Computed values

When Ga2B2P3Sb (R3m) (cell parameters taken from Al2B2P3Sb) is calculated with PET-OMAD-S (machine-learned potential), the lowest zone-centre optic mode frequency (negative when imaginary) is 63.63 cm⁻¹. We ran optB88-vdW on SiP (silicon monophosphide) (P-3m1) (under biaxial strain of +1% in the (0001) plane) and found that its strain-induced change in total energy is 2.317 meV per atom and its mean in-plane stress σ_∥ (positive = tensile) is 1.732 GPa. We ran DFT (r2SCAN) on MgLu2SiO6 (R-3) and found that its CBM effective mass is 0.43 mₑ. When ZrGa2 (P6/mmm) (+4.5% [0001]/[11-20] shear strain) is calculated with DFT (LDA), the lowest zone-centre optic mode frequency (negative when imaginary) is -27.94 cm⁻¹. When Ta2CuAl (I4/mmm) is calculated with DFT (PBEsol), the formation energy from the elements is -0.09 eV per atom. When Lu3InN (Pm-3m) (on the lattice of Sc3InN) is calculated with WC, the D(E) averaged from about 0.2 eV below to about 0.2 eV above E_F is 0.297 states/eV per atom. When LiRh2Al (Fm-3m) is calculated with DFT (LDA), the lowest zone-centre optic mode frequency (negative when imaginary) is 174.2 cm⁻¹. We ran MACE-MPA-0 (machine-learned potential) on MgCd2STe2 (P3m1) and found that its volume is 32.2 Å³ per atom. We ran DFT (PBEsol) on VAgGa2 (P4/mmm) and found that its D(E) averaged from about 0.2 eV below to about 0.2 eV above E_F is 0.442 states/eV per atom, its Voigt–Reuss–Hill shear modulus is 44.90 GPa, its VRH-averaged elastic modulus E is 120.6 GPa, its elastic modulus C11 is 260.8 GPa, its elastic modulus C12 is 41.67 GPa and its elastic modulus C13 is 93.86 GPa. We ran DFT (r2SCAN) on SrCaZnGa (F-43m) and found that its formation energy from the elements is -0.32 eV per atom. We ran RPA@r²SCAN on Nb6C2ON3 (Cm) and found that its formation energy from the elements is -1.07 eV per atom. We ran PET-OMAD-S (machine-learned potential) on Ga3AsSb2 (P3m1) (remark: without LO-TO splitting) and found that its maximum zone-center phonon frequency (no LO-TO splitting) is 243 cm⁻¹. We ran mBEEF on La6Al2CO (Fm-3m) (remark: doubtful: the cell and its end members may not have kept one structure) and found that its enthalpy of mixing ΔH_mix from the Pm-3m end members La3AlC and La3AlO is -45.77 meV per atom. When Bi3AlSe6 (R3m) is calculated with GFN1-xTB (tight binding), the lowest zone-centre optic mode frequency (negative when imaginary) is 11.00 cm⁻¹. When In2PSb (Pmn21) is calculated with DFT (r2SCAN), the theoretical energy gap is 0.00 eV. When RbSnP (P3m1) is calculated with ωB97X, the theoretical energy gap is 5.24 eV. We ran DFT (PBEsol) on Cs2Pd2PtSe4 (Fmmm) (+0.75% biaxial strain in the (010) plane) and found that its strain-induced change in total energy is 0.303 meV per atom and its mean in-plane stress σ_∥ (positive = tensile) is 0.225 GPa. We ran DFT (r2SCAN) on HfTi2SiC4 (P3m1) (under biaxial strain of +0.8% in the (0001) plane) (remark: without LO-TO splitting) and found that its maximum zone-center phonon frequency (no LO-TO splitting) is 823 cm⁻¹. When TiMo2Sn (Ama2) is calculated with SevenNet-0 (machine-learned potential), the Voigt–Reuss–Hill shear modulus is 60.14 GPa, the VRH-averaged elastic modulus E is 162.7 GPa, the isotropic Poisson ratio (VRH) is 0.353, the v_L (polycrystal) is 5.474 km s⁻¹, the shear sound speed (polycrystalline) is 2.611 km s⁻¹ and the Debye temperature from elastic wave velocities is 340.9 K. Measurements on NaSr4B3N6 (Im-3m) find a volume of 15.48 Å³/atom (diffraction). We ran LAK on NaSr4B3N6 (Im-3m) and found that its volume is 15.6 Å³ per atom. We ran AM05 on Li2PtIn (F-43m) and found that its D(E) averaged from about 0.2 eV below to about 0.2 eV above E_F is 0.350 states/eV per atom and its average Fermi velocity is 8.894 10⁵ m/s. We ran DFT (r2SCAN) on Cd4S3Se (Pmm2) (remark: without LO-TO splitting) and found that its maximum zone-center phonon frequency (no LO-TO splitting) is 288 cm⁻¹. We ran MS2 on Sc2NO (R-3m) and found that its formation energy from the elements is -2.66 eV per atom. When Nb4V2CN (P-3m1) is calculated with PBEsol+DMFT, the largest local d moment surviving at long times in the paramagnet is 1.248 μ_B, the maximum instantaneous local moment of a d shell is 2.272 μ_B and the mass enhancement factor is 1.925. When Cs3SO4F (P-43m) is calculated with DFT (PBEsol), the volume is 22.7 Å³ per atom. When OsAlO4 (P21/c) is calculated with CHGNet 0.3.0 (machine-learned potential), the lowest zone-centre optic mode frequency (negative when imaginary) is 98.20 cm⁻¹. When Ca6Se3Te2S (C2/m) is calculated with hybrid DFT (HSE06) (remark: doubtful: it includes the strain energy of another functional's geometry), the enthalpy of mixing ΔH_mix from the R-3m end members Ca2SeTe and Ca2SeS is 18.55 meV per atom. We ran PET-OMat-S (machine-learned potential) on PtIn4 (Pm-3m) (remark: without LO-TO splitting) and found that its maximum zone-center phonon frequency (no LO-TO splitting) is 220 cm⁻¹. When VTaCSe2 (P3m1) is calculated with rVV10 (remark: without LO-TO splitting), the maximum zone-center phonon frequency (no LO-TO splitting) is 559 cm⁻¹. When ZrZn2 (P63/mmc) is calculated with DFT (PBEsol), the D(E) averaged from about 0.2 eV below to about 0.2 eV above E_F is 0.324 states/eV per atom, the directionally averaged bare plasma frequency is 3.132 eV, the bare in-plane plasma frequency ω_p,ab is 3.233 eV, the intraband plasma frequency ω_p (E ∥ c) is 2.922 eV, the ρ_0λ averaged over transport directions is 23.18 10⁻¹⁶ Ω m² and the ρ_0λ within the basal plane is 21.04 10⁻¹⁶ Ω m². We ran B1WC on Sc2In3GaN6 (C2/m) and found that its theoretical lowest direct bandgap is 2.860 eV. When RbIBr2 (rubidium dibromoiodate) (R-3m) is calculated with DFT (LDA), the theoretical lowest direct bandgap is 2.121 eV.